DFT results

With r2SCAN, we obtain for tetragonal Ti4CoIr8Al3 (P4/mmm, No. 123) (under an applied pressure of 8 GPa) an a-axis lattice constant of 2.897 Å, a unit-cell parameter c of 26.15 Å, a D_calc of 14.14 g/cm3, a mean NN distance of 2.599 Å and an average of the 13 shortest interatomic distances from the Ir site of 2.747 Å. With HSE06, we obtain for tetragonal LaAgW2O8 (I-4, No. 82) an a-axis lattice constant of 5.421 Å, a unit-cell parameter c of 11.64 Å, a D_calc of 7.205 g/cm3, a mean NN distance of 1.911 Å, a shortest Ag–neighbor distance in the first coordination shell of 2.569 Å and a largest Ag–ligand distance in the first coordination shell of 2.647 Å. Calculations on tetragonal SrMnSn (P4/nmm, No. 129) with r2SCAN yield an a-axis lattice constant of 4.682 Å, a unit-cell parameter c of 7.692 Å, a D_calc of 5.145 g/cm3, a mean NN distance of 3.039 Å, a shortest Sn–neighbor distance in the first coordination shell of 2.846 Å and a largest Sn–ligand distance in the first coordination shell of 2.846 Å. When it is measured, a = 4.659, c = 7.743 Å (diffraction). Calculations on triclinic CH3N3O2Se (P-1, No. 2) with r2SCAN+D3(BJ) yield an a-axis lattice constant of 5.725 Å, a unit-cell parameter b of 6.037 Å, a unit-cell parameter c of 7.535 Å, a D_calc of 2.399 g/cm3, a mean NN distance of 1.267 Å and a shortest O–neighbor distance in the first coordination shell of 1.610 Å. With r2SCAN, we obtain for tetragonal Co5Ga4Al (P4/mmm, No. 123) an a-axis lattice constant of 2.841 Å, a unit-cell parameter c of 14.19 Å, a D_calc of 8.708 g/cm3, a mean NN distance of 2.458 Å, a shortest Co–neighbor distance in the first coordination shell of 2.454 Å and a largest Co–ligand distance in the first coordination shell of 2.465 Å. With PBEsol, we obtain for tetragonal CaLaCo4Ge4 (P4/mmm, No. 123) an a-axis lattice constant of 3.957 Å, a unit-cell parameter c of 10.28 Å, a D_calc of 7.274 g/cm3 and a mean NN distance of 2.473 Å. Calculations on monoclinic ZrTaSn2S8 (P2/m, No. 10) (under biaxial strain of +1.2% in the (100) plane) with r2SCAN+D3(BJ) yield an a-axis lattice constant of 8.578 Å, a unit-cell parameter b of 3.626 Å, a unit-cell parameter c of 8.833 Å, a D_calc of 4.649 g/cm3, a mean NN distance of 2.517 Å and a shortest Ta–neighbor distance in the first coordination shell of 2.443 Å. Calculations on orthorhombic HfMoWN3 (Imm2, No. 44) (under an applied pressure of 2.5 GPa) with r2SCAN yield an a-axis lattice constant of 2.887 Å, a unit-cell parameter b of 3.897 Å, a unit-cell parameter c of 11.81 Å, a D_calc of 12.51 g/cm3, a mean NN distance of 1.997 Å and a shortest N–neighbor distance in the first coordination shell of 1.948 Å. With r2SCAN, we obtain for monoclinic Li2YScTe4 (P2/m, No. 10) an a-axis lattice constant of 7.380 Å, a unit-cell parameter b of 4.256 Å, a unit-cell parameter c of 7.434 Å, a D_calc of 4.957 g/cm3 and a mean NN distance of 2.994 Å. Calculations on orthorhombic BaCaZn2Sn2 (Imm2, No. 44) (under an applied pressure of 2 GPa) with r2SCAN yield an a-axis lattice constant of 4.589 Å, a unit-cell parameter b of 18.09 Å, a unit-cell parameter c of 7.925 Å, a D_calc of 5.507 g/cm3, a mean NN distance of 2.893 Å and a shortest Ba–neighbor distance in the first coordination shell of 3.467 Å. Calculations on triclinic AuFeClBr3 (P1, No. 1) with HSE06+D3 yield an a-axis lattice constant of 5.743 Å, a unit-cell parameter b of 6.207 Å, a unit-cell parameter c of 7.017 Å, a D_calc of 4.339 g/cm3 and a mean NN distance of 2.312 Å. With r2SCAN+D3(BJ), we obtain for C8H7ClO2Ru (P-1) (+3% biaxial strain in the (001) plane) an a-axis lattice constant of 6.939 Å, a unit-cell parameter b of 7.794 Å, a unit-cell parameter c of 9.233 Å, a D_calc of 1.981 g/cm3, a mean NN distance of 1.225 Å and a shortest Ru–neighbor distance in the first coordination shell of 1.858 Å.